Computed values

[r2SCAN+U] perovskite CrErO₃: volume = 11 Å³/atom [experimental value: volume 10.83 Å³/atom (diffraction)]
[diffusion Monte Carlo on cohesion (with LDA's fixed nodes, against r2SCAN)] BeSr₂N₂ in I4/mmm: correction by diffusion Monte Carlo to the cohesive energy = -0.18 eV per atom
[r²SCAN] Ti₅Sc₃N₈ in R-3m: shear modulus = 195 GPa, Young's modulus = 469 GPa
[r²SCAN] AlGdO₃ perovskite: volume = 10 Å³/atom [experimental value: volume 10.38 Å³/atom (295 K, diffraction)]
[r²SCAN] CoZrSi in Pnma (remark: the magnetic order is undecided): magnetic moment = 0.3 μB/atom
[r²SCAN] (010)-oriented Hf₂Ag₃F₁₄ surface in C2/m (remark: perhaps lowered by a distortion): surface energy = 0.5 J/m2
[HSE] Mg₅TeS₄ in I4/mmm: theoretical band gap = 2.4 eV
[r²SCAN] YMn2GeSi in I4mm: bulk modulus = 91 GPa
[r2SCAN+rVV10] HgCsTe in Immm: density = 6.39 g/cm³, energy above competing phases = 20 meV/atom, cohesive energy = 2.12 eV/atom
[r2SCAN with independent particles and HSE06's gap] In₃LaS₆ in P2₁/m, gap: HSE06, wavelength: 589, thickness: 500: spread of the onset of absorption between polarisations = 0.48 eV, absorption coefficient at 589 nm = 1.03 per μm, limiting solar efficiency of a film 500 nm thick = 18.8 %, electronic permittivity by independent particles = 7.33
[r²SCAN] Zn2GeSiN4 in P21: formation energy = -0.6 eV/atom
[r²SCAN] Pa₃Ge in Pm-3m: density = 14.19 g/cm³, energy above competing phases = 21 meV/atom, cohesive energy = 6.07 eV/atom, states at Fermi level = 1.87 per eV per atom
[r2SCAN+U+rVV10] In₂MnI₈ in C2/c: magnetic moment = 0.0 μB/atom
[r²SCAN] (111)-oriented Al₁₂AuY₄ surface in Im-3m: work function = 4.3 eV
[r2SCAN+U] (110)-oriented MnO₂ surface in I4/m: ionization potential = 7.6 eV
[r2SCAN+rVV10] (111)-oriented AuSr₂Sb surface in Fm-3m: surface energy = 0.7 J/m2